Simulation summary

Crystal, Symmetry, Method, Remark, Debye characteristic temperature [K], expt.
LaTe₃ (lanthanum tritelluride), Cmcm, HSE06+D3, -, 225, "Debye temperature 180.4 K (single crystal, calorimetric, relaxation calorimetry)"
rock salt silver monochloride, -, HSE06 hybrid DFT, -, 148, "Debye temperature 183 K (298 K, calorimetric, room temperature fit)"
CoSb3, Im-3, B3LYP, -, 330, Debye temperature 307 K (from the speed of sound)
rock salt vanadium(III) nitride, Fm3̄m, HSE06 hybrid DFT, -, 908, Debye temperature 420 K (calorimetric)
Fe₄LaSb₁₂, Im3̄, r2SCANh, perhaps far from converged in the k-mesh, 306, "Debye temperature 315 K (skutterudite, 298 K, from elastic constants, 99% dense)"
hcp thulium, -, B3LYP, -, 188, "Debye temperature 200 K (0 K, from elastic constants)"
Ag (metallic silver), Fm3̄m, HSEsol, -, 229, "Debye temperature 220 K (approximate, rounded value)"
Mn₂BaP₂, I4/mmm, r2SCAN0, -, 312, "Debye temperature 348 K (ThCr2Si2-type tetragonal, single crystal, calorimetric, low-temperature heat capacity)"
chalcopyrite cadmium germanium diarsenide, I4̄2d, r2SCAN0, -, 285, "Debye temperature 257 K (chalcopyrite, 4.2 K, from elastic constants)"
β-iron monoselenide, P4/nmm, HSEsol, -, 190, "Debye temperature 223 K (in the orthorhombic phase below about 90 K, from the low-temperature heat capacity, on a single crystal)"
Ba4Ag3Ge20, Pm-3n, B3LYP, perhaps far from converged in the k-mesh, 199, "Debye temperature 323 K (type-I clathrate, calorimetric, heat capacity)"
B1 common salt, -, HSE06+D3, -, 338, "Debye temperature 306 K (from elastic constants, from Voigt-Reuss-Hill speeds of measured elastic constants)"
PdGa, P213, r2SCANh, -, 327, -
YNiGe3, Cmmm, r2SCAN0, -, 424, "Debye temperature 236 K (from the heat capacity, on a single crystal)"
Co₃LuB₂, P6/mmm, r2SCANh, -, 562, "Debye temperature 476 K (calorimetric, specific heat)"